| Compound | Symmetry | Case | Method | Remark | Result | lab value |
|---|---|---|---|---|---|---|
| Al3NPAs | Imm2, orthorhombic | -1% [010] uniaxial strain | MVS | - | calculated band gap Eg 1.1 eV | - |
| MoCu2Au2 | P-3m1 | - | EAM (force field) | - | volume 15 Å^3/atom | - |
| Ti2Ba3Se6 | I4/mmm, tetragonal | cell parameters taken from Ba3Ti2S6 | DFT (r2SCAN) | doubtful: the cells may be in different spin or electronic states, so their differences needn't come from the stated change | density of states within about 0.4 eV of the Fermi energy 0.634 states/eV per atom | - |
| ZnBaO2 | P3121, trigonal | -2% [1-100] uniaxial strain | PET-MAD-S 1.6 (machine-learned potential) | - | volume 17 Å^3/atom | unstrained ZnBaO2 (P3121): volume 16.84 Å³/atom (diffraction) |
| CaAl2O4 | P21/m | -1.6% biaxial strain in the (001) plane | HLE17 | - | calculated minimum direct band gap 6.388 eV | - |
| ZrSc2N2 | R-3m, rhombohedral | - | RPA@r2SCAN | - | formation energy per atom -1.6 eV per atom | - |
| YCuAg | Cmcm | - | hybrid DFT (HSE06) | - | calculated band gap Eg 0.0 eV | - |
| ordered Sc2TiMg0.5Zn0.5N | I4/mmm, tetragonal | - | hybrid DFT (HSE06) | - | volume 16 Å^3/atom | - |
| W5Nb3 | Pm | - | MACE-MPA-0 (machine-learned potential) | - | formation energy per atom 0.1 eV per atom | - |
| GdCsS2 | P63/mmc, hexagonal | - | LDA+U+SOC | - | max. atomic spin moment ms 6.829 Bohr magnetons; maximum absolute site-resolved orbital moment m_orb 0.014 Bohr magnetons | - |
| Cu2TlAlSe2S2 | P1 | - | SevenNet-l3i5 (machine-learned potential) | - | volume 22 Å^3/atom | - |
| Ga3P2Sb | Imm2, orthorhombic | - | DFT (r2SCAN) | - | volume 23 Å^3/atom | - |
| hexagonal FeGe | - | - | AM05+SOC | - | density of states within about 0.2 eV of the Fermi energy 0.865 states/eV per atom; max. atomic spin moment ms 1.446 Bohr magnetons; maximum absolute site-resolved orbital moment m_orb 0.047 Bohr magnetons | ordered moment 1.67 μB (hexagonal, for Fe, 4.2 K) |
| Sn2CuAuPd4 | Amm2, orthorhombic | - | DFT (r2SCAN) | - | electron-phonon coupling strength λ 0.439; electronic MFP λe (T = 300 K) 7.364 nm | - |
| PdRuSc2 | P4/mmm, tetragonal | cell parameters taken from Sc2RuNi | DFT (r2SCAN) | doubtful | mean Fermi velocity ⟨vF⟩ 5.385 10⁵ m/s | - |
| ZrTeHBr | R3m, rhombohedral | - | DFT-LDA | - | c13 10.79 GPa; c33 40.25 GPa; c44 9.54 GPa; Poisson's ratio (Hill) 0.242 | - |
| NiAu2Sr2O2Se2 | I4/mmm, tetragonal | - | DFT (r2SCAN) | doubtful | max. atomic spin moment ms 1.447 Bohr magnetons | - |
| Mg4CsAs3 | P4/mmm, tetragonal | - | DFT (PBEsol) | - | calculated band gap Eg 1.1 eV | - |
| GaAlAsSb | Pmm2 | - | r2SCAN-L | - | volume 26 Å^3/atom | - |
| La2Cu2GeSn | P-6m2 | - | DFT-LDA | - | volume 22 Å^3/atom | - |
| ordered CsCdBr0.5Cl2.5 | Cm, monoclinic | cell parameters taken from Cs2Pb2BrCl5 | r2SCANh+SOC | - | calculated band gap Eg 3.7 eV | - |
| Al2CuAgTe4 | I-4, tetragonal | (100)-plane biaxial strain: +1% | DFT (r2SCAN) | - | energy relative to the unstrained structure 1.124 meV/atom; avg. in-plane stress (+ = tension) 0.615 GPa | - |
| SnCdAsSb | R3m, rhombohedral | +4.5% [0001] uniaxial strain | DFT (PBEsol) | - | lowest zone-centre optic mode frequency (negative when imaginary) 38.71 cm⁻¹ | - |
| In5N2AsSb2 | Cm, monoclinic | - | DFT (PBEsol) | - | formation energy per atom 0.1 eV per atom | - |
| FeLu2KS6 | R-3, rhombohedral | - | hybrid DFT (HSE06) | - | net magnetic moment μ 0.3 μB/atom | - |
| Sc2MgSiO6 | R-3, rhombohedral | - | PET-OMat-S (machine-learned potential) | - | bulk modulus K 140 GPa | - |
| IrRh2Ga3 | P4/mmm | - | DFT (r2SCAN) | - | density of states within about 0.2 eV of the Fermi energy 0.367 states/eV per atom; orientationally averaged unscreened plasma frequency 4.711 eV; in-plane Drude plasma frequency 4.782 eV; ωp ∥ c 4.564 eV; ρ0λ averaged over transport directions 17.86 10⁻¹⁶ Ω m²; ρλ perpendicular to the c-axis 16.99 10⁻¹⁶ Ω m² | - |
| sanmartinite (WZnO4) | - | -2% [010] uniaxial strain | TASK | - | calculated band gap Eg 3.8 eV | - |
| PdNi2InSb | P3m1 | at 5 GPa | MACE-MPA-0 (machine-learned potential) | without LO-TO splitting | top zone-centre optical mode 260 cm⁻¹ | - |
| h-BN | P63/mmc, hexagonal | under uniaxial strain of +1.5% in the [1-100] direction, other dimensions fixed | DFT-LDA | - | energy relative to the unstrained structure 5.443 meV/atom; uniaxial normal stress (compression negative) 13.11 GPa | - |
| ZrTiTe4 | P2/m | - | DFT-LDA | - | lowest zone-centre optic mode frequency (negative when imaginary) 82.04 cm⁻¹ | - |
| ordered Mg0.5Hg0.5SiAs1.5P0.5 | P1, triclinic | - | DFT (r2SCAN) | - | lowest zone-centre optic mode frequency (negative when imaginary) 50.71 cm⁻¹ | - |